Simulation summary

rSCAN run on NbAlSr2O6 in P4/mmm, -3% biaxial strain in (100), no Poisson relaxation finished: energy relative to the unstrained structure = 34.25 meV atom⁻¹, mean in-plane normal stress in the tension-positive convention = -15.78 GPa
PBEsol run on GaScLa2O6 in P21/c finished: mean Ga-site bond distance (CN = 6) = 1.997 Å
rSCAN run on InB4Ge in Pmmm finished: D(E) averaged from about 0.2 eV below to about 0.2 eV above EF = 0.275 states/eV per atom
SevenNet-l3i5 (machine-learned potential) run on Ru3NbO8 in Cmmm (remark: without LO-TO splitting) finished: ω_max(Γ) = 676 1/cm
PBEsol run on PtFeSi4 in R-3m finished: calculated energy band gap = 0.00 eV
PBE run on Ru3Ta in Pm-3m finished: V/N = 14.8 Å^3/atom
r²SCAN+rVV10 run on CoNiAl2 in Pmn21 (remark: doubtful: it includes the strain energy of another functional's geometry) finished: enthalpy of formation = -0.42 eV atom⁻¹
PBEsol run on ordered Na0.8Li0.2F in R-3m, -0.5% strain applied along the [0001] axis finished: calculated direct gap Eg,dir = 6.346 eV
PBE run on ordered Ba0.5Ca0.5ZrO3 in Cmcm finished: V/N = 14.2 Å^3/atom
MACE-MPA-0 (machine-learned potential) run on Co3Ti3GeSi2 in P-6 finished: V/N = 13.2 Å^3/atom
PBE+U run on VKCsF5 in C2/m finished: net spin moment = 0.00 μB per atom
r2SCAN run on PdSe in P63/mmc finished: lattice parameter a = 3.833 Å, lattice parameter c = 5.791 Å, density = 8.355 g cm⁻³, average distance from each atom to its closest neighbor = 2.645 Å, shortest Pd–neighbor distance in the first coordination shell = 2.645 Å, maximum first-shell Pd–neighbour separation r_max = 2.895 Å [experimental value: PdSe (P42/m): density = 7.8 g/cm³]
PBEsol run on CoFeB2 in Pmn21 finished: D(E) averaged from about 0.2 eV below to about 0.2 eV above EF = 0.632 states/eV per atom, spin polarization around the Fermi energy = -68.62 %, maximum site-projected spin moment = 1.109 Bohr magnetons
PBEsol run on V2TiNbSi4 in Pmmm, biaxially strained by +2% in the (010) plane finished: D(E) averaged from about 0.2 eV below to about 0.2 eV above EF = 0.739 states/eV per atom, mean in-plane normal stress in the tension-positive convention = 5.525 GPa
rVV10 run on GeGa2Se2Te2 in R-3m finished: D(E) averaged from about 0.2 eV below to about 0.2 eV above EF = 0.501 states/eV per atom
PBE run on B2PN, sheet finished: lattice parameter a = 2.834 Å, b lattice parameter = 5.054 Å, average distance from each atom to its closest neighbor = 1.564 Å, geometric thickness (center to center of the outermost atoms) = 0.000 Å, shortest N–neighbor distance in the first coordination shell = 1.458 Å, maximum first-shell N–neighbour separation r_max = 1.556 Å
LDA run on CuAu-I Ga0.5Al0.5As, -1.5% biaxial strain in (001), no Poisson relaxation finished: calculated direct gap Eg,dir = 1.212 eV
PBE run on Mg3S2Te in P3m1 finished: calculated direct gap Eg,dir = 1.314 eV
MACE-MPA-0 (machine-learned potential) run on Ir3Pt in Pm-3m, on the lattice of Ni3Pt finished: compression modulus = 902 GPa
SevenNet-l3i5 (machine-learned potential) run on PdLaKO3 in C2/m, biaxially strained by +0.8% in the (010) plane finished: energy relative to the unstrained structure = 0.803 meV atom⁻¹, mean in-plane normal stress in the tension-positive convention = 0.946 GPa
PBE run on ZrP2 in P6/mmm finished: V/N = 16.5 Å^3/atom [experimental value: ZrP2 (Pnma): volume = 16.69 Å³/atom (diffraction)]
r2SCAN run on Lu2CH2 in I-4m2, cell parameters taken from Y2CH2 finished: average distance from each atom to its closest neighbor = 2.227 Å, mean Lu-site bond distance (CN = 5) = 2.265 Å
r²SCAN+rVV10 run on ordered Sn0.1Si0.9 in R3m finished: calculated energy band gap = 0.00 eV
SevenNet-l3i5 (machine-learned potential) run on RuCoNiSi6 in P3m1, -2% uniaxial strain along [1-100] finished: V/N = 13.6 Å^3/atom